DFT results

| formula | symmetry | theory | result | experiment |
|---|---|---|---|---|
| Sc5Au | C2/m | DFT (r2SCAN) | mean Bader atomic volume of scandium 19.6 Å³; mean Bader atomic volume of gold 34.8 Å³ | - |
| Sc3Ir5Si2 | P4/mbm | DFT (r2SCAN) | ω_p 4.41 eV; rms Fermi velocity ⟨v_F²⟩^(1/2) 6.88 ×10⁵ m/s; ρ_0 × λ 18.2 ×10⁻¹⁶ Ω m²; minimum unscreened plasma frequency 1.34 eV; largest principal plasma frequency 7.40 eV; ρλ product along the best axis 6.75 ×10⁻¹⁶ Ω m² | - |
| TlRhF6 | C2/m | r2SCAN+rVV10 | mean Bader atomic volume of thallium 15.3 Å³; mean Bader atomic volume of rhodium 11.8 Å³; mean Bader atomic volume of fluorine 13.2 Å³ | - |
| Sn2P2O7 | P-1 | r2SCAN+rVV10 | shear modulus G 15.6 GPa; Young's modulus E 36.1 GPa; Poisson's ratio 0.16; D_calc 4.05 g/cm^3; B 16.4 GPa; universal anisotropy index (5G_V/G_R + K_V/K_R − 6) 3.4 | Sn2P2O7 (phase not stated): density = 4.009 g/cm³ (amorphous powder) |
| Zr12CuAl3 | P4/mmm | DFT (r2SCAN) | interband contribution to ε_2 at 0.5 eV 72; interband contribution to ε_2 at 0.75 eV 67; interband contribution to ε_2 at 1 eV 54; interband contribution to ε_2 at 1.25 eV 41; interband contribution to ε_2 at 1.5 eV 34; interband contribution to ε_2 at 2 eV 21 | - |
| DyPtGe | Pnma | DFT (r2SCAN) | ⟨q_Bader⟩(Dy) 1.68 e; ⟨q_Bader⟩(Pt) -1.48 e; ⟨q_Bader⟩(Ge) -0.20 e | - |
| MgMnCu4Ga2 | P4/mmm | DFT (r2SCAN) | Mn quadrupolar coupling constant C_Q (absolute value) 2.95 MHz; frequency of the uppermost Mn NQR line 0.886 MHz; electric field gradient (EFG) V_zz at copper nuclei 0.84 ×10²¹ V/m²; asymmetry parameter of the electric field gradient at Cu 0.62; Cu quadrupolar coupling constant C_Q (absolute value) 4.46 MHz; frequency of the uppermost Cu NQR line 2.37 MHz | - |
| YCrBr6 | C2 | r2SCAN+U+rVV10 | calculated smallest direct gap 2.28 eV | - |
| Au5Ga2Sn2 | C2/m | DFT (r2SCAN) | Sn 5s orbital occupancy per atom 1.7; occupied Sn 5s band centre relative to E_F -6.93 eV; Sn 5p orbital occupancy per atom 2.5; occupied Sn 5p band centre relative to E_F -3.62 eV | - |
| K2ZnCl4 | Pna21 | r2SCAN+rVV10 | V/N 27 Å^3/atom | K2ZnCl4 (Pnma): volume = 27.97 Å³/atom (diffraction) |
| Li2Sc2USe6 | C2/m | hybrid DFT (HSE06) | calculated smallest direct gap 2.20 eV | - |
| KTl2SrBr5 | Cmc21 | r2SCAN+rVV10 | formation energy -1.6 eV per atom | - |